First-principles data

Task: estimate the DFT (r2SCAN) result for tetragonal LiPtTi<sub>4</sub> (P4/mmm) ((110) plane strained biaxially by -2.4%, remaining dimensions unchanged) (remark: without LO-TO splitting).
Answer: highest-frequency Γ mode without LO–TO splitting 428 cm⁻¹

Q: What does DFT (PBEsol) give for BN (F-43m) (+1.5% shear strain between [110] and [001]) (remark: without LO-TO splitting)?
A: The highest-frequency Γ mode without LO–TO splitting is 1067 cm⁻¹.
Measurements on unstrained BN (zinc blende, F-43m) find a highest zone-centre phonon of 1055 cm⁻¹ (UV Raman).

Q: What does DFT (PBEsol) give for rhombohedral Sn<sub>2</sub>AlCuO<sub>6</sub> (R3) (remark: without LO-TO splitting)?
A: The highest-frequency Γ mode without LO–TO splitting is 639 cm⁻¹.

Task: estimate the hybrid DFT (HSE06) result for monoclinic CuKH<sub>2</sub> (C2/m) (remark: without LO-TO splitting).
Answer: highest-frequency Γ mode without LO–TO splitting 1348 cm⁻¹

Task: estimate the DFT (r2SCAN) result for monoclinic Hg<sub>6</sub>S<sub>5</sub>Se (C2/m) (remark: without LO-TO splitting).
Answer: highest-frequency Γ mode without LO–TO splitting 229 cm⁻¹

Task: estimate the DFT (PBEsol) result for cubic VNi (Pm-3m) (remark: without LO-TO splitting).
Answer: highest-frequency Γ mode without LO–TO splitting 169 cm⁻¹

Q: What does DFT (PBEsol) give for SnN3Cl (P21/m) (remark: without LO-TO splitting)?
A: The highest-frequency Γ mode without LO–TO splitting is 2088 cm⁻¹.

Task: estimate the PET-MAD-S 1.6 (machine-learned potential) result for orthorhombic In<sub>5</sub>GaP<sub>5</sub>Bi (Pmm2) (remark: without LO-TO splitting).
Answer: highest-frequency Γ mode without LO–TO splitting 338 cm⁻¹

Task: estimate the SevenNet-l3i5 (machine-learned potential) result for Ca4CoCuAg2N2 (I4/mmm) (remark: without LO-TO splitting).
Answer: highest-frequency Γ mode without LO–TO splitting 762 cm⁻¹

Q: What does DFT (PBEsol) give for triclinic Ga<sub>2</sub>CdS<sub>3</sub>Se (P1) (remark: without LO-TO splitting)?
A: The highest-frequency Γ mode without LO–TO splitting is 350 cm⁻¹.

Task: estimate the DFT (PBEsol) result for orthorhombic NbLi<sub>3</sub>Se<sub>2</sub>Te<sub>2</sub> (Cmm2) (remark: without LO-TO splitting).
Answer: highest-frequency Γ mode without LO–TO splitting 401 cm⁻¹

Task: estimate the MACE-MPA-0 (machine-learned potential) result for orthorhombic SnAu<sub>2</sub>Ba<sub>2</sub> (Immm) (+1.5% (100) biaxial strain) (remark: without LO-TO splitting).
Answer: highest-frequency Γ mode without LO–TO splitting 83 cm⁻¹

Q: What does DFT (PBEsol) give for stannite-type SnZnCu<sub>2</sub>S<sub>4</sub> (remark: without LO-TO splitting)?
A: The highest-frequency Γ mode without LO–TO splitting is 343 cm⁻¹.
As measured, SnZnCu2S4 (I-4) has a highest zone-centre phonon of 352 cm⁻¹ (single crystal, polarised Raman scattering).

Task: estimate the DFT (r2SCAN) result for monoclinic YSeO<sub>3</sub>F (P2<sub>1</sub>/m) (remark: without LO-TO splitting).
Answer: highest-frequency Γ mode without LO–TO splitting 866 cm⁻¹

Task: estimate the DFT (PBEsol) result for cubic Au<sub>2</sub>YMg (Fm-3m) (remark: without LO-TO splitting).
Answer: highest-frequency Γ mode without LO–TO splitting 215 cm⁻¹

Task: estimate the MACE-MPA-0 (machine-learned potential) result for tetragonal Al<sub>6</sub>TiLu (P4/mmm) (remark: without LO-TO splitting).
Answer: highest-frequency Γ mode without LO–TO splitting 306 cm⁻¹

Q: What does HSE06+D3 give for rhombohedral Y<sub>2</sub>SSe<sub>2</sub> (R-3m) (using the Bi<sub>2</sub>SSe<sub>2</sub> cell parameters) (remark: without LO-TO splitting)?
A: The highest-frequency Γ mode without LO–TO splitting is 264 cm⁻¹.

Task: estimate the r2SCAN+D3(BJ)-ATM result for orthorhombic Sn<sub>2</sub>OFBr (Cmme) (shear strain of +5.4% between the [010] and [001] directions) (remark: without LO-TO splitting).
Answer: highest-frequency Γ mode without LO–TO splitting 430 cm⁻¹

Q: What does rev-vdW-DF2 give for fluorite-type SrCl<sub>2</sub> (Fm-3m) (-1.6% uniaxial deformation along [110]) (remark: without LO-TO splitting)?
A: The highest-frequency Γ mode without LO–TO splitting is 188 cm⁻¹.

Q: What does MEAM (force field) give for L12 TiPd3 (Pm-3m) (+2% biaxial strain in the (001) plane) (remark: without LO-TO splitting)?
A: The highest-frequency Γ mode without LO–TO splitting is 258 cm⁻¹.

Q: What does DFT (r2SCAN) give for monoclinic ordered Mg<sub>0.75</sub>Zn<sub>0.25</sub>O (C2/m) (remark: without LO-TO splitting)?
A: The highest-frequency Γ mode without LO–TO splitting is 571 cm⁻¹.

Q: What does MEAM (force field) give for orthorhombic NiV<sub>2</sub> (Fmmm) (-1% (010) biaxial strain) (remark: doubtful: it relaxed to a cell whose proportions differ from the given one's by over 8%; without LO-TO splitting)?
A: The highest-frequency Γ mode without LO–TO splitting is 344 cm⁻¹.

Task: estimate the DFT (r2SCAN) result for NaY2AgSe4 (P2/m) (at 2 GPa) (remark: without LO-TO splitting).
Answer: highest-frequency Γ mode without LO–TO splitting 226 cm⁻¹

Task: estimate the PET-OMAD-S (machine-learned potential) result for cubic CdTe (remark: without LO-TO splitting).
Answer: highest-frequency Γ mode without LO–TO splitting 143 cm⁻¹
Measurements on it find a highest zone-centre phonon of 141 cm⁻¹ (Raman scattering).

Task: estimate the DFT (PBEsol) result for β′-MoO<sub>3</sub> (+2% (001) biaxial strain) (remark: without LO-TO splitting).
Answer: highest-frequency Γ mode without LO–TO splitting 1017 cm⁻¹
Measurements on unstrained MoO3 (Pnma) find a highest zone-centre phonon of 996 cm⁻¹ (298 K, b_u Mo-O stretch, infrared).

Task: estimate the DFT (r2SCAN) result for rhombohedral TaBi<sub>2</sub>NaO<sub>6</sub> (R3) (+1.5% (10-10) biaxial strain) (remark: without LO-TO splitting).
Answer: highest-frequency Γ mode without LO–TO splitting 730 cm⁻¹

Task: estimate the PET-OMat-S (machine-learned potential) result for monoclinic WP<sub>2</sub> (+1.5% (100) biaxial strain) (remark: without LO-TO splitting).
Answer: highest-frequency Γ mode without LO–TO splitting 467 cm⁻¹
In experiments on unstrained WP2 (C2/m), the highest zone-centre phonon is 508 cm⁻¹ (single crystal, Raman scattering).

Task: estimate the DFT (PBEsol) result for monoclinic SnSi<sub>4</sub>Ge<sub>2</sub>C (Cm) (remark: without LO-TO splitting).
Answer: highest-frequency Γ mode without LO–TO splitting 719 cm⁻¹

Task: estimate the PET-OMAD-S (machine-learned potential) result for orthorhombic MoTi (Cmmm) (remark: without LO-TO splitting).
Answer: highest-frequency Γ mode without LO–TO splitting 235 cm⁻¹

Q: What does SevenNet-l3i5 (machine-learned potential) give for hexagonal AlAuV (P6<sub>3</sub>/mmc) (remark: not the ground state; without LO-TO splitting)?
A: The highest-frequency Γ mode without LO–TO splitting is 301 cm⁻¹.

Task: estimate the DFT (r2SCAN) result for tetragonal CaRb<sub>2</sub>Cl<sub>2</sub>I<sub>2</sub> (I4/mmm) (external pressure of 4.5 GPa) (remark: without LO-TO splitting).
Answer: highest-frequency Γ mode without LO–TO splitting 380 cm⁻¹

Q: What does hybrid DFT (HSE06) give for HfZr2C3 (P3m1) (+1.6% biaxial strain in the (0001) plane, other dimensions held) (remark: without LO-TO splitting)?
A: The highest-frequency Γ mode without LO–TO splitting is 666 cm⁻¹.